We ran r²SCAN on tetragonal TaTe4 (tantalum tetratelluride) in P4/mcc, #124 and found that its Voigt–Reuss–Hill shear modulus is 23.97 GPa, its polycrystalline Young's modulus (Hill) is 59.49 GPa, its C11 is 85.29 GPa, its C12 is 17.70 GPa, its C13 is 9.40 GPa and its C33 is 101.4 GPa.

When Pd4Si3Ge in Pm is calculated with SevenNet-0 (machine-learned potential) (remark: doubtful: it relaxed to a cell whose proportions differ from the given one's by over 8%; without LO-TO splitting), the highest phonon wavenumber at q = 0 (without LO–TO splitting) is 324 1/cm.

We ran r²SCAN on β-niobium monohydride and found that its density of electronic states g(E) within roughly 0.2 eV on either side of the Fermi level is 0.261 states/eV per atom, its average Fermi velocity is 6.462 10⁵ m/s, its Voigt–Reuss–Hill shear modulus is 70.06 GPa, its polycrystalline Young's modulus (Hill) is 187.0 GPa, its Hill-averaged Poisson ratio is 0.335 and its longitudinal sound speed in the polycrystalline material is 6.121 km s⁻¹.

When base-centered orthorhombic (BCO) NiTi is calculated with r²SCAN, the density of electronic states g(E) within roughly 0.2 eV on either side of the Fermi level is 0.490 states/eV per atom and the average Fermi velocity is 2.742 10⁵ m/s.

We ran GGA-PBEsol on stannite Cu2ZnSiTe4 in I-42m, #121 and found that its lowest Γ-point phonon frequency excluding acoustic modes (imaginary reported as negative) is 52.62 1/cm, its average lattice thermal conductivity at 300 K is 9.714 W m⁻¹ K⁻¹, its lattice thermal conductivity perpendicular to the c axis at 300 K is 10.14 W m⁻¹ K⁻¹, its κph ∥ c at 300 K is 8.860 W m⁻¹ K⁻¹ and its average lattice thermal conductivity of the isotopically pure crystal at 300 K is 10.00 W m⁻¹ K⁻¹.

When monoclinic K2AuCuS2 in C2/m, #12 is calculated with PET-OMat-S+D3(BJ) (machine-learned potential), the compression modulus is 21 GPa.

When trigonal V4As2CN in P-3m1, #164 (with the lattice vectors of V4Au2CN) is calculated with HSE, the calculated bandgap energy is 0.0 eV.

We ran HSE on tetragonal Hf5In in P4/mmm, #123 and found that its density of electronic states g(E) within roughly 0.2 eV on either side of the Fermi level is 0.767 states/eV per atom.

We ran GGA-PBEsol on cubic Ba2YAsO6 in Fm-3m, #225 and found that its static k value is 20.

When NbV2Pd3 in P4/mmm is calculated with GGA-PBEsol, the C33 is 358.6 GPa, the C44 is 130.9 GPa, the orientationally averaged unscreened plasma frequency is 5.683 eV, the free-carrier plasma energy in the ab plane is 5.823 eV, the Drude plasma energy ħω_p along the c axis is 5.394 eV and the directionally averaged resistivity–mean free path product is 7.196 10⁻¹⁶ Ω m².

We ran GGA-PBEsol on rhombohedral V3Fe5 in R32, #155 (with the lattice vectors of Mn3Fe5) and found that its lowest Γ-point phonon frequency excluding acoustic modes (imaginary reported as negative) is 164.4 1/cm.

We ran r²SCAN on trigonal BaMgCu2P2 in P-3m1, #164 (+0.5% isotropic strain within the (11-20) plane) and found that its average volume per atom is 19 Å3/atom.

We ran GGA-PBEsol on tetragonal Ti2Mo2C3 in I4/mmm, #139 and found that its compression modulus is 264 GPa.

We ran HSE on orthorhombic V2AlZn5 in C222, #21 (remark: without LO-TO splitting) and found that its highest phonon wavenumber at q = 0 (without LO–TO splitting) is 277 1/cm.

When orthorhombic Hf3Ti3Mo2WCu3 in Imm2, #44 is calculated with PET-MAD-S 1.6 (machine-learned potential), the formation energy from the elements is -0.1 eV atom⁻¹.

When orthorhombic HfSSe in Pnma, #62 is calculated with HSE, the average volume per atom is 21 Å3/atom.

We ran GGA-PBEsol on tetragonal NiAuSn in I4/mmm, #139 and found that its average volume per atom is 17 Å3/atom.

When cubic LaScCu2 in Fm-3m, #225 is calculated with TPSS, the density of electronic states g(E) within roughly 0.2 eV on either side of the Fermi level is 0.948 states/eV per atom.

When monoclinic NaBiO2 in C2/c, #15 is calculated with HSE, the calculated minimum direct energy gap is 1.814 eV.

We ran PET-OMat-S (machine-learned potential) on cubic Au6BSn2 in Fm-3m, #225 and found that its longitudinal sound speed in the polycrystalline material is 2.857 km s⁻¹, its speed of sound (shear waves, polycrystal) is 0.656 km s⁻¹ and its Debye characteristic temperature from elastic data is 83.91 K.

When tetragonal Ti3WAl2 in P4/mmm, #123 is calculated with PET-MAD-S 1.6 (machine-learned potential), the average volume per atom is 16 Å3/atom.

Measurements on unstrained BN (hexagonal, AA' stacking, P63/mmc) find a highest zone-centre phonon of 1367 cm⁻¹ (infrared spectroscopy). When w-BN in P63mc (+3.38% shear strain between [1-100] and [11-20]) is calculated with optPBE-vdW (remark: without LO-TO splitting), the highest phonon wavenumber at q = 0 (without LO–TO splitting) is 1115 1/cm.

We ran GGA-PBEsol on HfNi2Si2 in I4/mmm and found that its formation energy from the elements is -0.8 eV atom⁻¹.

When tetragonal PbSnSe2 in P4/mmm, #123 (-1.6% isotropic strain within the (001) plane) is calculated with sX-LDA, the calculated bandgap energy is 0.0 eV.